DFT results

At the DFT-r2SCAN level, LuTiSi2O7 (C2/c, No. 15) shows an atomic volume of 11.8 A^3/atom.

According to DFT-PBEsol, silver indium telluride (P-4m2, No. 115) has an atomic volume of 33.7 A^3/atom. In the lab, AgInTe2 (I-42d) shows a volume of 33.02 Å³/atom (diffraction).

At the DFT-PBE level, B1-molybdenum mononitride (Fm-3m, No. 225) shows an atomic volume of 10.2 A^3/atom. When MoN (P63mc) is measured, the volume is 10.01 Å³/atom (diffraction).

According to PET-MAD-S 1.6+D3(BJ) (machine-learned potential), YNbO4 (I-4m2) (at 4 GPa) has an atomic volume of 14.3 A^3/atom. Experimentally, YNbO4 (C2/c) at ambient pressure has a volume of 12.22 Å³/atom (diffraction).

According to DFT-PBEsol, K2SnO3 (Pnma) (+3% biaxial strain in the (100) plane) has an atomic volume of 18.2 A^3/atom. Measurements on unstrained K2SnO3 (Pnma) find a volume of 17.66 Å³/atom (diffraction).

At the RPBE level, L12 TiPd3 shows an atomic volume of 15.5 A^3/atom. In the lab, it shows a volume of 13.94 Å³/atom (diffraction).

According to GFN1-xTB (tight binding), niobium molybdenum sulfide (NbMoS4) (P-6m2, No. 187) has an atomic volume of 17.0 A^3/atom.

According to r2SCAN+D3(BJ), wurtzite indium arsenide (P6_3mc, No. 186) has an atomic volume of 28.0 A^3/atom. In the lab, InAs (F-43m) shows a volume of 27.79 Å³/atom (diffraction).